Simulation summary

PBEsol predicts that the (010) surface of AgIn2Te3I (Cm) (4.4 Å film) has a calculated direct band gap of 1.330 eV.
HSE06 gives Be2HgZnS4 (Cm) a calculated direct band gap of 2.819 eV and a hole conductivity effective mass (directional harmonic mean) of 0.559 m_e.
LDA predicts that an atomically thin sheet of Ca2PbBr6 (C2/m) (layer count 1) has a calculated direct band gap of 3.649 eV.
HSE06 gives the (010) surface of wolframite-type ScNbO4 (P2/c) (11.3 Å film) a calculated direct band gap of 5.407 eV. Measurements on bulk ScNbO4 (monoclinic wolframite-type, P2/c) find a band gap of 4.8 eV (powder, UV-vis diffuse reflectance).
HSE06 gives the (101) surface of SrB2C2 (I4/mcm) (8.9 Å film) a calculated direct band gap of 1.091 eV.
LDA predicts that an atomically thin sheet of MgTe (R-3m) (4 layers thick) has a calculated direct band gap of 2.283 eV. In the lab, bulk MgTe (F-43m) shows a band gap of 3.5 eV (quoted in the Experimental column of Table 1).
PBEsol gives the (110) surface of Rb3CoH6 (Fm-3m) (11.9 Å film) a calculated direct band gap of 1.010 eV.
HSE06 predicts that CsCl2(100) (I4/mmm) (9.4-Å-thick slab) has a calculated direct band gap of 3.517 eV.